formula & symmetry & system & theory & remark & result & measured \\
\hline
InGa$_2$As$_3$ & P$\bar{4}$m2 & - & DFT (r2SCAN) & - & calculated largest energy gap near the Fermi level 0.475 eV; calculated E$_{gap}$ (HOMO-LUMO) 0.475 eV & - \\
In$_2$Ga$_2$SeTe$_3$ & P3m1 & - & HSE06+D3(BJ) & - & calculated largest energy gap near the Fermi level 0.615 eV; calculated E$_{gap}$ (HOMO-LUMO) 0.615 eV & - \\
GeSi4O10 & Cm & N substituting for O (site 3 of 7), 1 in 20 & PBE0 & - & calculated largest energy gap near the Fermi level 3.915 eV; calculated E$_{gap}$ (HOMO-LUMO) 3.915 eV; total spin magnetic moment of the cell 1 Bohr magnetons; maximum spin magnetic moment on a single atom 0.619 Bohr magnetons & - \\
delafossite silver indium oxide & R$\bar{3}$m & substitutional Tl on the In site, 1 of 7 replaced & r²SCAN+SOC & - & calculated largest energy gap near the Fermi level 0.494 eV; calculated E$_{gap}$ (HOMO-LUMO) 0.494 eV & AgInO2 (R-3m): optical gap = 2.1 eV (from a Tauc plot, at an unstated temperature, by diffuse reflectance, on a powder) \\
MgBi$_2$F$_{12}$ & P$\bar{1}$ & substitutional O on the F site (site 4 of 6), 1 of 24 replaced & r²SCAN+D3(BJ)-ATM & - & calculated largest energy gap near the Fermi level 2.206 eV; calculated E$_{gap}$ (HOMO-LUMO) 2.206 eV & - \\
BaSF & C2/m & - & DFT (r2SCAN) & - & calculated largest energy gap near the Fermi level 2.760 eV; calculated E$_{gap}$ (HOMO-LUMO) 2.760 eV & band gap = 2.7 eV (optical reflectance) \\
SiO$_2$ (silicon dioxide) & C2/c & substitutional vanadium on the Si site (site 1 of 2), 8.33% V-doped & DD-r²SCANH & - & calculated largest energy gap near the Fermi level 6.713 eV; calculated E$_{gap}$ (HOMO-LUMO) 6.713 eV; total spin magnetic moment of the cell 1 Bohr magnetons; maximum spin magnetic moment on a single atom 0.949 Bohr magnetons & undoped SiO2 (quartz, P3121): band gap = 9.0 eV (approximate) \\
YCu$_2$BiO$_2$Se$_2$ & P4mm & - & DD-PBE0 & - & calculated largest energy gap near the Fermi level 1.131 eV; calculated E$_{gap}$ (HOMO-LUMO) 1.131 eV & - \\
Rb$_2$LiRhH$_6$ & P$\bar{3}$m1 & - & DFT (LDA) & - & calculated largest energy gap near the Fermi level 3.054 eV; calculated E$_{gap}$ (HOMO-LUMO) 3.054 eV & - \\
NaCa2AgBr6 & R3 & Mg substituting for Ca (site 1 of 2), 1 in 6 & DFT-PBEsol & - & calculated largest energy gap near the Fermi level 3.013 eV; calculated E$_{gap}$ (HOMO-LUMO) 3.013 eV & - \\
KYIn$_2$I$_6$ & R3 & - & hybrid DFT (HSE06) & - & calculated largest energy gap near the Fermi level 3.353 eV; calculated E$_{gap}$ (HOMO-LUMO) 3.353 eV & - \\
MgLa2GeO6 & R-3 & Sb substituting for Mg, 1 in 7 & DFT-PBEsol & - & calculated largest energy gap near the Fermi level 1.585 eV; calculated E$_{gap}$ (HOMO-LUMO) 0.387 eV & - \\
Pd2AgS3 & P-3m1 & - & HISS & - & calculated largest energy gap near the Fermi level 0.994 eV; calculated E$_{gap}$ (HOMO-LUMO) 0.994 eV & - \\
Ga$_6$AlP$_7$ & R3m & substitutional As on the P site (site 3 of 7), 1 of 21 replaced & DFT-PBEsol & - & calculated largest energy gap near the Fermi level 1.403 eV; calculated E$_{gap}$ (HOMO-LUMO) 1.403 eV & - \\
RbLiCl$_2$ & Cmcm & - & hybrid DFT (HSE06) & - & calculated largest energy gap near the Fermi level 6.516 eV; calculated E$_{gap}$ (HOMO-LUMO) 6.516 eV & - \\
BaLaAgS3 & Cmcm & - & RS-DDH & - & calculated largest energy gap near the Fermi level 3.038 eV; calculated E$_{gap}$ (HOMO-LUMO) 3.038 eV & - \\
TlBi$_2$Cl$_7$ & P$\bar{1}$ & neutral Tl-site vacancy, 40-atom simulation cell & DFT (LDA) & - & calculated largest energy gap near the Fermi level 2.306 eV; calculated E$_{gap}$ (HOMO-LUMO) 0.113 eV & - \\
Cd5ZnTe6 & Pm & - & hybrid DFT (HSE06) & - & calculated largest energy gap near the Fermi level 1.551 eV; calculated E$_{gap}$ (HOMO-LUMO) 1.551 eV & - \\
AgAlS$_2$ (silver aluminum disulfide) & P3m1 & substitutional Pb on the Ag site, 1 of 9 replaced & DFT-PBEsol & - & calculated largest energy gap near the Fermi level 1.330 eV; calculated E$_{gap}$ (HOMO-LUMO) 0.000 eV & undoped AgAlS2 (chalcopyrite, I-42d): band gap = 3.13 eV \\
Cd$_4$SnGeO$_8$ & C2/m & neutral native Ge interstitial, 28-atom simulation cell & hybrid DFT (HSE06) & - & calculated largest energy gap near the Fermi level 1.304 eV; calculated E$_{gap}$ (HOMO-LUMO) 1.304 eV & - \\
Mn4SnO8 & C2/m & S substituting for O (site 2 of 3), 1 in 16 & hybrid DFT (HSE06) & not the ground state & calculated largest energy gap near the Fermi level 2.314 eV; calculated E$_{gap}$ (HOMO-LUMO) 2.314 eV; total spin magnetic moment of the cell 32 Bohr magnetons; maximum spin magnetic moment on a single atom 3.533 Bohr magnetons & - \\
VNbO$_4$ & Pmma & substitutional Co on the vanadium site, 1 of 4 replaced & optB88-vdW & doubtful: the moment doesn't fit the electron count, so bands are partly filled on this k-mesh & calculated largest energy gap near the Fermi level 0.449 eV; calculated E$_{gap}$ (HOMO-LUMO) 0.000 eV & - \\
KCrS2 & R3m & Sn substituting for Cr, 1 in 7 & DFT-PBEsol & doubtful & calculated largest energy gap near the Fermi level 0.688 eV & - \\
kesterite Cu$_2$ZnGeTe$_4$ & - & substitutional Ag on the Cu site (site 2 of 2), 1 of 10 replaced & hybrid DFT (HSE06) & doubtful & calculated largest energy gap near the Fermi level 0.836 eV; calculated E$_{gap}$ (HOMO-LUMO) 0.836 eV & - \\